First-principles data

| Crystal | Space group | Theory | Remark | Result | experiment |
|---|---|---|---|---|---|
| LiY2FeO6 | P2_1/c | HSE06 | - | calculated smallest direct gap 2.92 eV | - |
| Be2SeS | P63mc | HSEsol | - | calculated smallest direct gap 5.14 eV; D_calc 3.48 g/cm3; energy relative to competing phases 20 meV/atom | - |
| BaB4N5H | Pnma | r2SCAN | - | calculated smallest direct gap 3.06 eV | - |
| Al7O9N | C2/m | HSE06 | - | calculated smallest direct gap 4.46 eV | - |
| Zr2TiN4 | Pnma | r2SCAN | - | calculated smallest direct gap 1.33 eV | - |
| BiMgTaO6 | P4_2nm | HSE06 | - | calculated smallest direct gap 2.65 eV; calculated band gap with SOC 2.70 eV | - |
| Li2CdGeO4 | I-42m | HSEsol | - | calculated smallest direct gap 4.14 eV; D_calc 4.89 g/cm3; energy relative to competing phases 13 meV/atom | - |
| dysprosium(III) tungstate | R-3c | HSE06 | 4f levels left out | calculated smallest direct gap 6.21 eV; calculated band gap with SOC 6.12 eV | - |
| Ni7Al2O10 | P-1 | r2SCAN+U | - | calculated smallest direct gap 3.28 eV | - |
| BiO2 | P4/m | HSE06 | - | calculated smallest direct gap 2.05 eV | BiO2 (C2/c): optical gap 2.0 eV (at an unstated temperature) |
| K12Hg2BiTe5 | R-3m | HSE06 | - | calculated smallest direct gap 1.85 eV | - |
| zinc-blende AlAs | F-43m | r2SCANh | - | calculated smallest direct gap 3.15 eV; D_calc 3.71 g/cm3; energy relative to competing phases -656 meV/atom | smallest direct gap 3.1 eV, density 3.73 g/cm³ (300 K) |
| CsLaNb2O7 | Pmc2_1 | HSE06 | - | calculated smallest direct gap 3.71 eV; D_calc 5.50 g/cm3 | - |
| BaCaZnGa2SnO8 | Pc | HSE06 | - | calculated smallest direct gap 3.94 eV | - |
| MgCd2Te3 | Cc | HSE06 | - | calculated smallest direct gap 2.15 eV | - |
| Cs(H2S)(SeH) | Pnma | HSE06 | - | calculated smallest direct gap 4.06 eV; calculated band gap with SOC 3.94 eV; D_calc 2.80 g/cm3; energy relative to competing phases -4 meV/atom | - |
| ScNb3O6 | P6_322 | HSEsol | - | calculated smallest direct gap 1.93 eV; D_calc 6.05 g/cm3; energy relative to competing phases -70 meV/atom | - |
| PbVO3 | P4mm | HSE06 | - | calculated smallest direct gap 3.42 eV; D_calc 7.22 g/cm3; energy relative to competing phases 7 meV/atom | - |
| lithium niobite | P6_3/mmc | HSE06 | - | calculated smallest direct gap 2.41 eV; calculated band gap with SOC 2.34 eV | - |
| ZnBeSi2N4 | Pmn2_1 | HSE06 | - | calculated smallest direct gap 5.63 eV; D_calc 4.21 g/cm3; energy relative to competing phases 51 meV/atom | - |
| BiAsO3 | P21/c | HSE06 | - | calculated smallest direct gap 4.23 eV; calculated band gap with SOC 3.59 eV; D_calc 6.76 g/cm3; energy relative to competing phases -34 meV/atom | - |
| tapiolite-(Mn) (manganese(II) tantalate) | - | HSE06 | - | calculated smallest direct gap 3.27 eV; D_calc 8.02 g/cm3; energy relative to competing phases 7 meV/atom | MnTa2O6 (manganotantalite, Pbcn): density 8.003 g/cm³ (given as specific gravity) |
| AlSiTe3 | P-31m | HSE06 | - | calculated smallest direct gap 1.88 eV; calculated band gap with SOC 1.49 eV | - |
| Ca3Hf2O7 | Cmc2_1 | HSE06 | - | calculated smallest direct gap 6.26 eV; calculated band gap with SOC 6.14 eV | - |